DFT results

| compound | symmetry | case | experiment | theory | remark | result |
|---|---|---|---|---|---|---|
| ordered SnS₁.₂Se₀.₈ | P3m1 | - | SnS1.2Se0.8 (alloy, P-3m1): optical gap = 1.71 eV (300 K, piezoreflectance) | HSE06+D3(BJ) | - | calculated max. energy gap near EF 1.362 eV; calculated gap between the highest occupied and lowest unoccupied levels 1.362 eV |
| Fe3Sn | P63/mmc | - | ordered moment = 2.27 μB (single crystal, for Fe, 2 K, SQUID saturation magnetisation per Fe) | LDA | - | electronic density of states near the Fermi level (within about 0.4 eV) 0.966 states/eV per atom; spin polarization P close to the Fermi level -33.74 %; highest spin magnetic moment among all atomic sites 2.062 μ_B |
| cadmium silicon phosphide chalcopyrite | - | Pd atom occupying a Cd lattice site (Pd_{Cd}), 1 out of 10 | - | r²SCAN | - | substitution energy E_sub 0.66 eV |
| Cu₂BaP₄ | Fddd | - | - | r²SCAN | - | heat of formation -0.37 eV per atom |
| NiNbZr₇ | Fmm2 | - | - | HSE06 | - | calculated energy band gap 0.00 eV |
| Al₂GaAs₃ | Cmc2₁ | - | - | MACE-MPA-0 (machine-learned potential) | - | heat of formation -0.44 eV per atom |
| InSc₄YN₆ | P3̄m1 | neutral N monovacancy (V_{N}) (next to 6 Sc), 36-atom cell, chemical potentials of the pure elements | - | HSE06 | doubtful: it includes the strain energy of another functional's geometry | E_f 3.70 eV |
| Au3Mg2Cu2 | I4mm | - | - | SCAN+rVV10 | - | electronic density of states near the Fermi level (within about 0.4 eV) 0.299 states/eV per atom |
| InCu₂LaO₄ | P3̄m1 | (112̄0) surface, d_slab = 5.4 Å | - | GGA-PBEsol | - | surface energy 0.71 J/m^2 |
| ordered LiBr₀.₅I₀.₅ | I4̄2d | (110) surface, d_slab = 6.4 Å | - | SevenNet-l3i5 (machine-learned potential) | - | surface energy 0.15 J/m^2 |
| GaCsS₃ | P2₁/c | neutral native Ga interstitial (Gaᵢ), supercell of 40 atoms | - | evGW@r2SCAN | - | calculated gap between the highest occupied and lowest unoccupied levels 2.314 eV |
| Ag₁₃Sc₁₃S₂O₂₄ | P1̄ | well-separated dopants | - | GGA-PBEsol | - | E(pair) − E(isolated defects) -0.373 eV |
| AlGa₂P₂Sb | Cm | (010) surface, d_slab = 6.0 Å | - | GGA-PBEsol | - | IP 5.19 eV |
| SnSi₅ | P3m1 | neutral Sn monovacancy (V_{Sn}) (site 1 of 2), supercell of 36 atoms | - | r²SCAN | - | electronic density of states near the Fermi level (within about 0.4 eV) 0.156 states/eV per atom |
| fluorite-type PtSn2 | Fm-3m | - | - | LDA | - | electronic density of states near the Fermi level (within about 0.4 eV) 0.359 states/eV per atom |
| Fe2GaAl | Fm-3m | neutral Fe-on-Al antisite, 32-atom cell | - | GGA-PBEsol | - | average outward relaxation of the first-neighbor shell around the defect -0.049 Å; largest atomic shift in the host crystal 0.049 Å |
| Zn₄CdSeTe₄ | R3m | (112̄0) surface, d_slab = 4.3 Å | - | GGA-PBEsol | - | surface energy 0.24 J/m^2 |
| Rb2Tl4TaNbSe8 | P-42m | - | - | LDA | - | heat of formation -0.69 eV per atom |
| hexagonal potassium bismuthide | P6₃/mmc | (0001) surface, d_slab = 10.9 Å | - | LDA | doubtful: it includes the strain energy of another functional's geometry | surface energy 0.30 J/m^2 |
| Bi₅SbS₃Te₆ | - | neutral S monovacancy (V_{S}) (site 1 of 3) in a sheet, supercell of 30 atoms | - | LDA | doubtful: the cells may differ in a second way, such as a distortion that only some of them made, so their differences needn't come from the stated change | IP 5.09 eV |
| Ge11SiC4 | Pm | B substituting for C (site 1 of 4), 1 in 8 | - | HSE06 | - | calculated gap between the highest occupied and lowest unoccupied levels 0.000 eV |
| SnPtCa | P6̄2m | (101̄0) surface, d_slab = 12.7 Å | - | r²SCAN | - | electronic density of states near the Fermi level (within about 0.2 eV) 0.452 states/eV per atom |
| gallium tantalate | Pna2₁ | (010) surface, d_slab = 9.3 Å | bulk GaTaO4 (P2/c): band gap = 4.61 eV (powder, diffuse reflectance) | HSE12 | - | calculated energy band gap 5.36 eV |
| Al₂Ta₅TiC₄ | P3m1 | Hf atom occupying a Ti lattice site (Hf_{Ti}), 1 out of 4 | - | r²SCAN | - | substitution energy E_sub 0.22 eV |